Measurements on unstrained O2Sn (P42/mnm) find a volume of 11.91 Å³/atom (diffraction). Calculations on rutile O₂Sn (-0.75% uniaxial strain along [001]) with CHGNet 0.3.0+D3(BJ) (machine-learned potential) yield a volume per atom of 12.4 A^3/atom.
When HfRh3 (Pm-3m) is measured, the volume is 14.96 Å³/atom (diffraction). With DFT (PBE), we obtain for Cu3Au-type HfRh₃ a volume per atom of 15.4 A^3/atom.
When LiNbO3 (R3c) is measured, the volume is 10.61 Å³/atom (293 K, diffraction). Calculations on rhombohedral LiNbO₃ (lithium niobium oxide) (R3m, #160) with PW91 yield a volume per atom of 12.7 A^3/atom.
With DFT (r2SCAN), we obtain for tetragonal ordered SnSe₀.₂₅S₀.₂₅Te₀.₅ (P4/mmm, #123) a volume per atom of 29.3 A^3/atom.